Calculations on Mo1 P1 (space group P63/mmc, no. 194) with PBEsol yield an average volume per atom of 14.2 Å³/atom. Experiment gives Mo1 P1 (P-6m2) a volume of 14.35 Å³/atom (diffraction).
With PBEsol, we obtain for Cd3 Mg1 O6 Zn2 (space group Cm, no. 8) an E_f of -1.46 eV per atom.
Calculations on B1 In1 P2 (space group P3m1, no. 156) with PBE yield a lattice constant a of 3.653 angstrom, a lattice constant c of 6.360 angstrom, a density of 4.237 g/cc, a mean nearest-neighbour distance of 2.142 angstrom and a minimum atomic pair distance r_min of 1.959 angstrom.
With PBEsol, we obtain for InGaSe2 (space group P4/mmm) a lattice constant a of 3.974 angstrom, a lattice constant c of 5.668 angstrom, a density of 6.355 g/cc, a mean nearest-neighbour distance of 2.810 angstrom and a minimum atomic pair distance r_min of 2.810 angstrom.
Calculations on a neutral Mo monovacancy (site 3 of 3) in As4 Mo3 Nb1 (space group Pm, no. 6) (32-atom supercell, -1% in-plane biaxial strain, (001)-oriented in the ordered crystal's frame, pure-element reservoirs) with r2SCAN+rVV10 (remark: doubtful: it includes the strain energy of another functional's geometry) yield a defect formation enthalpy ΔH_f of 0.95 eV.
Calculations on GeCo (space group Pm-3m) with LDA yield an electronic density of states near the Fermi level (within about 0.2 eV) of 0.888 states/eV per atom, an average band velocity magnitude at E_F of 2.954 10⁵ m/s, a spin polarization ratio near the Fermi energy of -45.70 % and a maximum spin magnetic moment on a single atom of 0.625 μ_B.
Calculations on B2 CoAl (110) (space group Pm-3m, no. 221) (10.0-Å-thick slab) with r2SCAN (remark: doubtful: it includes the strain energy of another functional's geometry) yield a surface energy σ of 2.47 J/m².
With PBE, we obtain for Ge1 In1 O7 Sc1 Si1 (space group P1, no. 1) an electron band mass of 0.43 m₀.